1. ordered Sc₀.₈Al₀.₂N (Immm), +1.5% (001) biaxial strain: r²SCAN E_strained − E_unstrained 7.549 meV atom⁻¹, mean biaxial stress (tension positive) 7.293 GPa
2. Pt₃Ni₃Ge₂Si (Pm), -1.5% (001) biaxial strain: r²SCAN density of states N(E) averaged over approximately EF ± 0.2 eV 0.241 states/eV per atom
3. ordered Sn₀.₈₇₅Ge₀.₁₂₅O (Cm): DFT-LDA volume per atom 16.4 Å³/atom
4. NbAs₂ (C2/m), input structure in space group C2/m: GGA-PBE enthalpy of formation -0.54 eV atom⁻¹
5. ordered K₀.₅Li₀.₅TaO₃ (R3), pressure: 3 GPa: GGA-PBE cell parameter a 5.530 Å, c-axis lattice parameter 13.91 Å, theoretical density 6.814 g/cm³, mean nearest-neighbour distance 2.011 Å, shortest center-to-vertex distance in the O coordination polyhedron 1.915 Å, relative volume variation -4.133 %
6. Co (Fd3̄m): SevenNet-l3i5 (machine-learned potential) volume per atom 11.5 Å³/atom; vs experiment: Co (Fm-3m): volume 11.13 Å³/atom (diffraction)
7. ordered W₀.₅Mo₀.₅Ge₀.₅Si₁.₅ (P4mm), +1.2% (001) biaxial strain: GGA-PBE E_strained − E_unstrained 5.420 meV atom⁻¹, mean biaxial stress (tension positive) 5.184 GPa
8. TaNbCN (P3m1), +2.4% biaxial strain in the (11-20) plane: MS2 density of states N(E) averaged over approximately EF ± 0.2 eV 0.584 states/eV per atom
9. ordered SnSi₁.₅Ge₀.₅C₂ (R3m): GGA-PBEsol density of states N(E) averaged over approximately EF ± 0.2 eV 0.106 states/eV per atom
10. VMoS₂Se₂ (P6̄m2), +1.6% (0001) biaxial strain: PBE+D3(BJ) volume per atom 18.7 Å³/atom
11. BiScSeTe₂, 2D sheet: AM05 (remark: doubtful: the k-points may have missed a band edge, or a crossing of bands) IP 5.39 eV
12. ordered SnIn₀.₅Al₁.₅O₄ (Cm): HSE06@PBE calculated energy gap 2.10 eV